Simulation summary

RhIr2Te6 in C2/m by r2SCAN+D3(BJ) => cell volume per atom 23.8 Å^3/atom
monoclinic MoTa2 in C2/m by EAM (force field) => cell volume per atom 17.2 Å^3/atom
SrZn2AlGe in C2 by SevenNet-l3i5 (machine-learned potential) => cell volume per atom 20.7 Å^3/atom
monoclinic Zr2Hf4CO2 in C2/m by DFT (PBEsol) => cell volume per atom 15.4 Å^3/atom
rhombohedral iron in R-3m by DFT (PBEsol) => cell volume per atom 9.8 Å^3/atom; vs lab value: Fe (Im-3m): volume = 11.77 Å³/atom (300 K, diffraction)
Y2ScNiZn2 in P2/m by DFT (PBEsol) => cell volume per atom 19.5 Å^3/atom
monoclinic GaAg2 in P2/m by DFT (PBEsol) => cell volume per atom 16.4 Å^3/atom
rhombohedral Mo2Nb3Ta3 in R-3m by SOGGA => cell volume per atom 16.8 Å^3/atom
monoclinic Zn2MgO3 in Cc by r2SCAN meta-GGA => cell volume per atom 11.8 Å^3/atom
orthorhombic BiInCuCo in Pmc2_1 by DFT (PBEsol) => cell volume per atom 17.6 Å^3/atom
Hg2MgZnSe4 in I-4 by DFT (PBEsol) => cell volume per atom 26.5 Å^3/atom
hexagonal SnInPd6 in P-6m2 by r2SCAN meta-GGA => cell volume per atom 16.1 Å^3/atom
La2Bi2O4TeSe in Pm by r2SCAN meta-GGA => cell volume per atom 22.2 Å^3/atom
monoclinic ZnSr2NP in P2_1/m by r2SCAN meta-GGA => cell volume per atom 21.8 Å^3/atom
monoclinic Zn4CdSe2Te3 in Cm by DFT (PBEsol) => cell volume per atom 26.7 Å^3/atom
tetragonal Sn6InNi4 in I-42m by PET-OMat-S (machine-learned potential) => cell volume per atom 20.0 Å^3/atom